First-principles data

r2SCAN+D4 predicts that zinc-blende GaN (F-43m) (+2% biaxial strain in the (110) plane) has a cell volume per atom of 11.7 Å^3/atom. As measured, unstrained GaN (P63mc) has a volume of 11.52 Å³/atom (diffraction).

GGA-PBEsol gives PbZrO3 (P4mm) a cell volume per atom of 14.4 Å^3/atom. In experiments on PbZrO3 (Pbam), the volume is 14.27 Å³/atom (100 K, diffraction).

GGA-PBE predicts that hexagonal Ti (P6/mmm) (-0.5% [11-20] uniaxial strain) has a lattice constant c of 2.834 Å, a density ρ of 4.647 g/cc, an average nearest-neighbor distance of 2.701 Å, a minimum distance from Ti to its nearest neighbors of 2.635 Å, a maximum first-shell Ti–neighbour separation r_max of 3.004 Å and an average strain perpendicular to the loading direction of 0.129 %. When unstrained Ti (P63/mmc) is measured, the density is 4.5 g/cm³ (298 K). When unstrained Ti (ω, hP2, P6/mmm) is measured, a = 4.625, c = 2.813 Å (metastable, decompressed).

r²SCAN predicts that trigonal Ru₃SiGe₄ (P3m1) (-1.5% (0001) biaxial strain) has an a of 3.840 Å, a lattice constant c of 10.89 Å, a density ρ of 7.423 g/cc, an average nearest-neighbor distance of 2.413 Å, a minimum distance from Si to its nearest neighbors of 2.374 Å and a maximum first-shell Si–neighbour separation r_max of 2.574 Å.